Compound	Symmetry	System	Functional	Remark	Top optical phonon [cm⁻¹]	lab value
tetragonal Fe6 Si1 Zn1	No. 123	-	r²SCAN	doubtful: it relaxed to a cell whose proportions differ from the given one's by over 8%; without LO-TO splitting	349	-
tetragonal Ag2 Mg1 S4 Si1	No. 121	-	PET-OMat-S+D3(BJ) (machine-learned potential)	without LO-TO splitting	505	-
antiperovskite Sr<sub>3</sub>PbO	-	+2% biaxial strain in (110), no Poisson relaxation	vdW-DF2	without LO-TO splitting	214	-
monoclinic O2 Y1	No. 12	-	GGA-PBEsol	without LO-TO splitting	887	-
cubic Au1 Ca2 P1	No. 225	-	PET-OMAD-S (machine-learned potential)	without LO-TO splitting	201	-
trigonal ordered Si<sub>0.5</sub>Ge<sub>0.5</sub>	No. 156	P = 1.5 GPa	GGA-PBEsol	without LO-TO splitting	414	Si0.5Ge0.5 (diamond-type random alloy, Fd-3m): highest zone-centre phonon 490 cm⁻¹ (film, 300 K, Raman scattering)
monoclinic C1 Si1	No. 12	-	LDA	without LO-TO splitting	984	C1 Si1 (3-layer polytype, F-43m): highest zone-centre phonon 795 cm⁻¹ (Raman)
famatinite Cu<sub>3</sub>SbS<sub>4</sub>	-	-	PET-MAD-S 1.6 (machine-learned potential)	without LO-TO splitting	317	Cu3SbS4 (I-42m): highest zone-centre phonon 344 cm⁻¹ (film, Raman)
orthorhombic Cd1 O5 Sn2	No. 63	-	GGA-PBEsol	without LO-TO splitting	717	-
MoSi2-type Ti<sub>2</sub>Pd	No. 139	-0.75% uniaxial deformation along [100]	EAM (force field)	without LO-TO splitting	252	-
tetragonal Co3 Zn1	No. 123	-	MACE-MPA-0 (machine-learned potential)	without LO-TO splitting	245	-
tetragonal Cr1 Hf2 In1	No. 123	[100] axis strained by +2.4%, remaining dimensions unchanged	r²SCAN	doubtful: differences from other cells or methods may come from unequal k-meshes, smearings or other settings; without LO-TO splitting	212	-